Simulation summary

PET-OMat-S (machine-learned potential) run on Sc4AlRu3 (Im-3m, cubic) finished: mean atomic volume = 17 Å^3/atom
PBEsol run on MnFeCo (P3m1) (remark: doubtful) finished: mean atomic volume = 10 Å^3/atom
PBEsol run on ordered PbS0.4Se0.6 (I4/mmm, tetragonal) finished: mean atomic volume = 27 Å^3/atom
PBE+D3(BJ) run on PdTa2S3Se3 (Cm) finished: mean atomic volume = 20 Å^3/atom
MACE-MPA-0 (machine-learned potential) run on chalcopyrite CuGaTe2 (I-42d, tetragonal) finished: mean atomic volume = 28 Å^3/atom
LDA run on SnGeSb4Te8 (Cm, monoclinic) finished: mean atomic volume = 31 Å^3/atom
PET-OMat-S (machine-learned potential) run on Hf3NbC4 (R-3m, rhombohedral) finished: mean atomic volume = 12 Å^3/atom
PET-OMat-S (machine-learned potential) run on argutite (GeO2) finished: mean atomic volume = 10 Å^3/atom; vs experiment: volume = 9.23 Å³/atom (diffraction)
SevenNet-l3i5 (machine-learned potential) run on Nb2C (P-3m1, trigonal) finished: mean atomic volume = 14 Å^3/atom
r2SCAN run on InGaB2Sb4 (Cm, monoclinic) finished: mean atomic volume = 25 Å^3/atom
PBEsol run on hexagonal Na3Bi (P63/mmc, hexagonal) finished: mean atomic volume = 30 Å^3/atom
PBE+D3 run on BaSrOI2 (Ima2, orthorhombic) finished: mean atomic volume = 33 Å^3/atom
SevenNet-0+D3(BJ) (machine-learned potential) run on Y4In4AlGaN10 (P2/m, monoclinic) finished: mean atomic volume = 13 Å^3/atom
r2SCAN+D3(BJ)-ATM run on chalcopyrite GaP0.5As0.5 (I-42d, tetragonal) finished: mean atomic volume = 21 Å^3/atom
PET-OMAD-S (machine-learned potential) run on Li2Ga2Se3S (Cm, monoclinic) finished: mean atomic volume = 22 Å^3/atom
PBEsol run on Li2ScAg2 (C2/m) finished: mean atomic volume = 17 Å^3/atom
PBE run on PbSi2C2Sn (Cm) finished: mean atomic volume = 19 Å^3/atom
GFN1-xTB (tight binding) run on Al3GaPAs3 (Pm, monoclinic) finished: mean atomic volume = 22 Å^3/atom
MACE-MPA-0 (machine-learned potential) run on MgCd4STe4 (Cm, monoclinic) finished: mean atomic volume = 34 Å^3/atom
LDA run on Cs2LiGaF6 (P-3m1) finished: mean atomic volume = 16 Å^3/atom; vs experiment: volume = 17.20 Å³/atom (diffraction)
PET-OMat-S (machine-learned potential) run on Hf5TiCr2N8 (I4/mmm, tetragonal) finished: mean atomic volume = 11 Å^3/atom
PET-MAD-S 1.6 (machine-learned potential) run on La4N3F3 (P2/m) finished: mean atomic volume = 17 Å^3/atom
vdW-DF-C09 run on α-NiS (P63/mmc) finished: mean atomic volume = 13 Å^3/atom; vs experiment: volume = 13.71 Å³/atom (300 K, diffraction)
PBE run on PdSe2 (Pa-3, cubic) finished: mean atomic volume = 21 Å^3/atom; vs experiment: PdSe2 (Pbca): volume = 21.20 Å³/atom (diffraction)